DFT results

PBEsol run on Sn3MgSe2Te2 in R3m finished: formation energy = -0.50 eV/atom
DD-RSH-CAM run on K2SrOsO6 in Fm-3m finished: calculated smallest direct gap = 2.846 eV
LDA (VWN) run on ScPd2Ag in P4/mmm finished: density of states within about 0.2 eV of the Fermi level = 0.453 states/eV per atom, mean Fermi velocity = 2.106 10⁵ m/s
LDA run on In3SnPb2Sb3 in R3 (remark: doubtful: it includes the strain energy of another functional's geometry) finished: energy of mixing from InSnSb and InPbSb in the P3m1 structure = 1.150 meV/atom
PBEsol run on Sr2CuAgP2 in P-6m2 finished: shear modulus (Hill average) = 42.50 GPa, Young's modulus (Hill average) = 105.5 GPa, elastic constant C11 = 150.3 GPa, elastic constant C12 = 48.35 GPa, elastic constant C13 = 38.10 GPa, elastic constant C33 = 86.86 GPa
PBEsol run on Heusler MnNi2Al finished: formation energy = -0.38 eV/atom; vs observed: MnNi2Al (alloy, Pm-3m): formation enthalpy -128 kJ/mol (high-temperature direct reaction calorimetry)
PBEsol run on ordered Mg0.75Cd0.25S in R-3m, in the Mg3ZnS4 lattice finished: lowest optical phonon at the zone centre (negative if imaginary) = 92.72 cm⁻¹, mean electronic relative permittivity = 6.271, long-wavelength refractive index (mean over directions) = 2.504, birefringence (extraordinary less ordinary index) = -0.005
TASK run on BaSnSSe in Pmm2 finished: calculated smallest direct gap = 0.973 eV
LDA run on ordered Si0.5Sn0.5 in Cm finished: density of states within about 0.2 eV of the Fermi level = 0.413 states/eV per atom
SevenNet-l3i5 (machine-learned potential) run on Sn3Si2 in Imm2, -1% uniaxial strain along [010] (remark: without LO-TO splitting) finished: highest zone-center phonon frequency = 402 cm-1
PET-OMAD-S (machine-learned potential) run on BeGaAlSe4 in I-4, -1.6% biaxial strain in the (001) plane finished: energy relative to the unstrained cell = 2.595 meV/atom, mean in-plane stress, positive in tension = -1.218 GPa
r2SCAN+rVV10 run on SnSi13 in R3m finished: volume = 21.0 Å³/atom
HSE06 run on Sn7C in P-43m (remark: doubtful: it includes the strain energy of another functional's geometry) finished: formation energy = 0.45 eV/atom
MACE-MPA-0 (machine-learned potential) run on LuHfNO2 in I212121 finished: shear modulus (Hill average) = 90.04 GPa, Young's modulus (Hill average) = 233.7 GPa, Poisson's ratio (Hill average) = 0.298, longitudinal speed of sound in a polycrystal = 5.522 km/s, transverse speed of sound in a polycrystal = 2.962 km/s, elastic Debye temperature = 419.6 K
PBEsol run on GeSnO4 in Cc finished: volume = 18.8 Å³/atom
HSE06 run on Al3InSe4 in Pm-3m finished: density of states within about 0.4 eV of the Fermi level = 0.346 states/eV per atom, shear modulus (Hill average) = 28.89 GPa, Young's modulus (Hill average) = 75.11 GPa, highest zone-centre vibration of the computed cell = 184.2 cm⁻¹, energy of mixing from InSe and AlSe in the Fm-3m structure = 44.00 meV/atom, Poisson's ratio (Hill average) = 0.300
r2SCAN run on NiIr7 in Fm-3m finished: volume = 13.9 Å³/atom
LDA run on antiperovskite Sc3AlC in Pm-3m finished: volume = 17.3 Å³/atom
LDA (VWN) run on Zr2Ru in I4/mmm finished: calculated band gap = 0.00 eV
optPBE-vdW run on L12 TiPd3 in Pm-3m finished: calculated band gap = 0.00 eV
M06-2X run on YMoN3 in Ama2 finished: calculated band gap = 4.83 eV
AM05 run on Ta2WCo in Fm-3m finished: density of states within about 0.2 eV of the Fermi level = 0.774 states/eV per atom, mean Fermi velocity = 3.434 10⁵ m/s, spin polarisation near the Fermi level = 25.30 %, largest spin moment on one atom = 0.864 μB
AM05 run on B4AsP3 in P-43m finished: calculated band gap = 1.04 eV
PET-OMat-S (machine-learned potential) run on TaNbWMo in F-43m finished: longitudinal speed of sound in a polycrystal = 4.751 km/s, transverse speed of sound in a polycrystal = 2.106 km/s, elastic Debye temperature = 275.2 K
PBEsol+SOC run on Ca2Rh3Zn in R-3m finished: calculated band gap = 0.00 eV
PBEsol run on InAl3PAs3 in Pmm2 (remark: without LO-TO splitting) finished: highest zone-center phonon frequency = 410 cm-1
WC run on HfTiRh2As2 in P-4m2 finished: calculated band gap = 0.88 eV
r2SCAN run on BaSrPb4Te6 in C2/m finished: shortest distance from Pb to its first shell of neighbours = 3.210 Å, longest distance from Pb to its first shell of neighbours = 3.368 Å
HSE06 run on Sc3N2 in P-3m1, (0001) plane strained biaxially by +1% finished: calculated band gap = 0.00 eV
r2SCAN+D3(BJ) run on CdZn4Se2Te3 in R3m finished: mean electron effective mass = 0.13 m_e
HSE06 run on ScAlO3 in R3c finished: calculated band gap = 6.68 eV
WC run on ordered AlP0.5Sb0.5 in R3m (remark: doubtful: it includes the strain energy of another functional's geometry) finished: formation energy = -0.29 eV/atom